Calculated properties

Experiment gives Ni3P (I-4) a volume of 10.98 Å³/atom (diffraction). Within DFT (r2SCAN), nickelphosphide (Ni3P) is found to have a volume of 11 Å³ per atom.
CuPdCa3 (No. 11) was studied in DFT (r2SCAN), where its volume equals 26 Å³ per atom.
Fe3B2 (No. 127) was studied in DFT (r2SCAN), where its volume equals 9 Å³ per atom.
Within DFT (r2SCAN), SnInTe2 (No. 166) is found to have a volume of 31 Å³ per atom.
Bi15Gd16PO48 (No. 146) was studied in DFT (r2SCAN), where its volume equals 16 Å³ per atom.
Li2Sn3P4O14 (No. 2) was studied in hybrid DFT (HSE06), where its volume equals 15 Å³ per atom.
Within DFT (r2SCAN), Hf3Cu4Si2 (P-62m) is found to have a volume of 15 Å³ per atom.
CaAl4 (I4/mmm) was studied in r2SCAN+rVV10, where its volume equals 21 Å³ per atom.
Ir2Na2O7 (No. 74) was studied in DFT (r2SCAN), where its volume equals 12 Å³ per atom.
Hf2B3 (No. 63) was studied in DFT (r2SCAN), where its volume equals 11 Å³ per atom.
Within r2SCANh, Al12CuAg11Se12S12 (No. 1) is found to have a volume of 23 Å³ per atom.
Al2PdZr (No. 63) was studied in DFT (r2SCAN), where its volume equals 17 Å³ per atom.
Within DFT (r2SCAN), Y4SbS2 (No. 63) is found to have a volume of 25 Å³ per atom.
TaMnGe (P-62m) was studied in DFT (r2SCAN), where its volume equals 15 Å³ per atom.
HfUN2 (No. 166) was studied in DFT (r2SCAN), where its volume equals 13 Å³ per atom.
In the lab, Zr2Na5F13 (C2/m) shows a volume of 13.34 Å³/atom (diffraction). Zr2Na5F13 (No. 12) was studied in r2SCAN+rVV10, where its volume equals 13 Å³ per atom.